Computed values

- Ta6MoW4Cu [Imm2]: MACE-MPA-0 (machine-learned potential) min. optical phonon freq. at Γ (imag. as negative) 96.44 cm^-1
- titanium(IV) oxide-B, [001]–[010] shear strain: +4.5%: GFN1-xTB (tight binding) (remark: doubtful) hole conductivity effective mass (directional harmonic mean) 2.663 m₀; vs expt.: unstrained TiO2 (anatase, I41/amd): hole mass = 0.8 m_e
- Mg₂Hg₃SeSTe₃ [C222₁, No. 20]: GLLB-SC electron effective mass m* 0.10 m₀
- coloradoite (mercury(II) telluride): DFT (LDA) volume 34 Å^3/atom; vs expt.: volume = 33.50 Å³/atom (diffraction)